{"compound": "ordered Mg0.125Zn0.875O", "space_group": "C2/m, No. 12", "system": "neutral oxygen self-interstitial, 48-atom simulation cell", "method": "DFT-HSE06", "calculated widest gap near the Fermi level [eV]": 3.187, "calculated gap between filled and empty levels [eV]": 3.187}
{"compound": "olivine-type cobalt(III) phosphate", "system": "substitutional arsenic on the phosphorus site, 25% As doping", "method": "DFT-HSE06", "remark": "not the ground state", "calculated widest gap near the Fermi level [eV]": 2.807, "calculated gap between filled and empty levels [eV]": 2.807, "net spin moment of the cell [μB]": 16, "largest spin moment on one atom [μB]": 3.178}
{"compound": "SrHfO3", "space_group": "R-3c", "method": "optB86b-vdW", "calculated widest gap near the Fermi level [eV]": 4.149, "calculated gap between filled and empty levels [eV]": 4.149, "experiment": "SrHfO3 (cubic perovskite, Pm-3m): band gap = 6.1 eV"}
{"compound": "MgZnSiO4", "space_group": "Pmc21, No. 26", "method": "r2SCAN+D4", "calculated widest gap near the Fermi level [eV]": 4.321, "calculated gap between filled and empty levels [eV]": 4.321}
{"compound": "GaAlB2As4", "space_group": "Amm2, No. 38", "system": "substitutional silicon on the aluminum site, 1 of 4 replaced", "method": "EV93", "calculated widest gap near the Fermi level [eV]": 0.822, "calculated gap between filled and empty levels [eV]": 0.000}
{"compound": "stannite-type Cu2CdSiTe4", "method": "TASK", "calculated widest gap near the Fermi level [eV]": 1.118, "calculated gap between filled and empty levels [eV]": 1.118}
{"compound": "high-pressure clinoenstatite (MgSiO3)", "space_group": "C2/c", "system": "Cr substituting for Si, 1 in 8", "method": "DFT-HSE06", "calculated widest gap near the Fermi level [eV]": 4.019, "calculated gap between filled and empty levels [eV]": 4.019, "net spin moment of the cell [μB]": 2, "experiment": "undoped MgSiO3 (enstatite, Pbca): band gap = 8.8 eV (300 K, normal-incidence specular reflectance)"}
{"compound": "MgInAlTe4", "space_group": "I-4, No. 82", "method": "DFT-HSE06", "calculated widest gap near the Fermi level [eV]": 2.197, "calculated gap between filled and empty levels [eV]": 2.197}
{"compound": "Ba2LaTaO6", "space_group": "R-3", "system": "Ir substituting for Ta, 1 in 4", "method": "HISS", "calculated widest gap near the Fermi level [eV]": 2.427, "calculated gap between filled and empty levels [eV]": 2.160, "net spin moment of the cell [μB]": 2, "largest spin moment on one atom [μB]": 1.160}
{"compound": "KTaN2", "space_group": "I-42d, No. 122", "method": "DFT (LDA)", "calculated widest gap near the Fermi level [eV]": 2.498, "calculated gap between filled and empty levels [eV]": 2.498, "experiment": "KTaN2 (Pbca): band gap = 2.5 eV (powder, diffuse reflectance)"}
{"compound": "Ba2SrIn2As4", "space_group": "P-1, No. 2", "system": "neutral vacancy on the strontium sublattice, 36-atom simulation cell", "method": "DFT-HSE06", "calculated widest gap near the Fermi level [eV]": 0.686, "calculated gap between filled and empty levels [eV]": 0.000}
{"compound": "MgCd2HgS4", "space_group": "P3m1", "method": "DFT-r2SCAN", "calculated widest gap near the Fermi level [eV]": 1.151, "calculated gap between filled and empty levels [eV]": 1.151}
{"compound": "zircon-type ZrSiO4", "method": "r2SCAN0", "calculated widest gap near the Fermi level [eV]": 7.714, "calculated gap between filled and empty levels [eV]": 7.714, "experiment": "band gap = 7.1 eV (estimate from synchrotron-excited luminescence spectra)"}
{"compound": "AuPS2", "system": "neutral S-on-P antisite in a sheet, 32-atom cell", "method": "DFT-HSE06", "calculated widest gap near the Fermi level [eV]": 1.350, "net spin moment of the cell [μB]": 1, "largest spin moment on one atom [μB]": 0.183}
{"compound": "ordered Ga0.8Al0.2N", "space_group": "Imm2, No. 44", "system": "substitutional boron on the gallium site (site 2 of 2), 12.5% B doping", "method": "mBJ", "calculated widest gap near the Fermi level [eV]": 3.487, "calculated gap between filled and empty levels [eV]": 3.487, "experiment": "Ga0.8Al0.2N (alloy, wurtzite, P63mc): band gap = 3.88 eV (film, 295 K, optical transmission)"}
{"compound": "Ba3SiO5", "space_group": "I4/mcm", "system": "Nb substituting for Si, 1 in 4", "method": "DFT-HSE06", "calculated widest gap near the Fermi level [eV]": 3.107, "calculated gap between filled and empty levels [eV]": 0.554, "net spin moment of the cell [μB]": 1, "largest spin moment on one atom [μB]": 0.345}